Calculated properties

Nb2W3Ta4 in P-3m1, on the lattice of Nb2W3Mo4
functional: r2SCAN
DOS within ~0.2 eV of E_F: 0.853 states/eV per atom

ScSbNi2O6 in R3, -0.5% biaxial strain in the (11-20) plane
functional: r2SCANh
remark: not the ground state
calculated bandgap: 3.90 eV

cubic perovskite LiTaO3
functional: r2SCAN+D3(BJ)
Γ-point frequency of the computational cell's topmost phonon branch: 1016 cm⁻¹

CaCo2Ge2 in I4/mmm
functional: HSE06
DOS within ~0.2 eV of E_F: 0.223 states/eV per atom

Mn3HgTe4 in P1, +3% uniaxial strain along [010], other dimensions held
functional: HSE12s
magnetization M: 0.00 μB/atom

tetragonal zircon BiVO4 in I41/amd, -1.6% biaxial strain in the (001) plane
functional: PBEsol
V/N: 13.9 A^3/atom
measured: unstrained BiVO4 (I41/amd): volume = 14.63 Å³/atom (diffraction)

Co2Al3 in P-3m1
functional: HSE06
frequency of the lowest Γ-point optical mode (negative values denote imaginary frequencies): 215.3 cm⁻¹

Ba4AgAs in P2/m
functional: vdW-DF2
remark: without LO-TO splitting
top zone-centre optical mode: 123 cm⁻¹

Ga2AsBi in I-42d
functional: PBEsol
V/N: 26.8 A^3/atom

LaSc2S3 in P-3m1
functional: r2SCAN
ΔE_f: -2.22 eV per atom

LaOsSi3 in I4mm
functional: PET-MAD-S 1.6 (machine-learned potential)
ΔE_f: -0.65 eV per atom

BaSr5SSe3Te2 in Cm, -0.8% uniaxial strain along [100]
functional: HSE06
unit cell dimension a: 19.73 Å
b lattice parameter: 4.543 Å
c-axis lattice parameter: 9.118 Å
D_calc: 4.586 g/cm^3
mean nearest-neighbour (NN) spacing: 3.151 Å
shortest bond length from Ba to its first coordination sphere: 3.218 Å